Simulation summary

Compound, Space group, Functional, Mean atomic volume [Å^3/atom], measured
Ag4O3, I41/amd, r2SCAN, 16.1, -
Al2GaNiAu2Ti3, #38, HSE06, 15.5, -
γ-iron disilicide, -, SCAN, 12.7, FeSi2 (P4/mmm): volume 12.88 Å³/atom (diffraction)
Al2Hg, #225, WC, 20.2, -